| formula | space group | case | functional | result | experiment |
|---|---|---|---|---|---|
| Nb4Al2CN | P-3m1, trigonal | - | PET-MAD-S 1.6 (machine-learned potential) | lowest ω_opt(Γ) (< 0 if imaginary) 84.53 1/cm | - |
| strontium nitride bromide (Sr2NBr) | R-3m, rhombohedral | - | GGA-PBEsol | volume 23.9 A^3/atom | volume = 24.37 Å³/atom (diffraction) |
| BeZnS2 | P3m1, trigonal | -3% equibiaxial strain in (0001) | GGA-PBE | calculated electronic band gap 2.81 eV | - |
| tetragonal hafnium(II) hydride | - | +1.6% equibiaxial strain in (001), other strain components zero | GGA-PBEsol | mean nearest-neighbour distance 2.054 Å; min. H–1NN distance 2.054 Å; first-shell H bond distance (max.) 2.116 Å | - |